Simulation summary

compound; space group; case; functional; result; experiment
CdCrO4; Cmcm; (112) surface, no spin; r²SCAN; surface energy 0.45 J/m²; -
MnFe3Si4; R3, rhombohedral; -; r²SCAN; "density 6.25 g/cm³; energy above competing phases 24 meV/atom; cohesive energy 4.77 eV/atom; states at Fermi level 0.53 per eV per atom"; -
wurtzite mercury sulfide; -; -; r²SCAN+rVV10; volume 25.6 Å³ per atom; HgS (F-43m): volume 25.05 Å³/atom (diffraction)
beta-NaFeO2-type magnesium silicon nitride; -; -; r²SCAN; formation energy -1.37 eV per atom; -
ordered Ge0.125Si0.875; P-43m, cubic; -; a photovoltaic cell's simulation (drift-diffusion, with HSE06's gap and AMSET on r²SCAN's bands); "cell efficiency under the laser at 520 nm 8.6 %; fill factor under the laser at 520 nm 64 %; short-circuit current per watt under the laser at 520 nm 360 mA/W; open-circuit voltage under the laser at 520 nm 0.37 V"; -
C36 Laves phase TiCo2; -; -; r²SCAN; bulk modulus 172 GPa; -
InGeTe3; R-3, rhombohedral; -; r²SCAN+rVV10; formation energy -0.27 eV per atom; -
LiTl; Pm-3m; -; r²SCAN; magnetic moment 0.00 μB per atom; -
PdPtGe; P4/nmm, tetragonal; -; r²SCAN; magnetic moment 0.00 μB per atom; -
Zr3IrN; Cmcm; -; r²SCAN; volume 16.9 Å³ per atom; -
Na2AuBi2; C2/m, monoclinic; (20-1)-oriented surface; r²SCAN; work function 3.38 eV; -
PdSO3; P21/m; -; G0W0 with spin-orbit coupling; theoretical band gap 2.79 eV; -